With revPBE+D3, we obtain for monoclinic Ca$_{4}$GdO$_{10}$B$_{3}$ (space group No. 8) a volume of 12.6 Å³/atom. Experimentally, Ca4GdO10B3 (Cm) has a volume of 12.49 Å³/atom (diffraction).